Simulation summary

| compound | symmetry | case | theory | result | expt. |
|---|---|---|---|---|---|
| monoclinic Y₂Mo₄O₁₅ (yttrium molybdenum oxide) | P2₁/c, No. 14 | on the r2SCAN structure | DD-RSH-CAM with spin-orbit coupling | calculated least direct gap 6.67 eV | - |
| chalcopyrite silver aluminium diselenide | - | on the r2SCAN structure | G₀W₀@r2SCAN, plus r2SCAN's shift by spin-orbit coupling | calculated band gap 2.57 eV | band gap 2.55 eV (chalcopyrite) |
| skutterudite CeOs₄P₁₂ | - | - | GGA-PBE | elastic constant C33 340 GPa; elastic constant C44 117 GPa; elastic constant C66 117 GPa | - |
| orthorhombic Th₂Se₅ (thorium selenide) | Pbcn, No. 60 | - | HSEsol | lattice constant a 7.918 Å; lattice constant b 10.589 Å; lattice constant c 7.929 Å | a = 7.922, b = 10.716, c = 7.938 Å (diffraction, on the paper's own axes) |